Simulation summary

- LiF (lithium fluoride), under biaxial strain of +1% in the (111) plane: PET-OMat-S (machine-learned potential) atomic volume 8.5 Å3/atom; vs measured: unstrained LiF (Fm-3m): volume 8.17 Å³/atom (diffraction)
- NaTaN2 in R-3m, No. 166: SCAN conduction-band effective mass 0.61 m0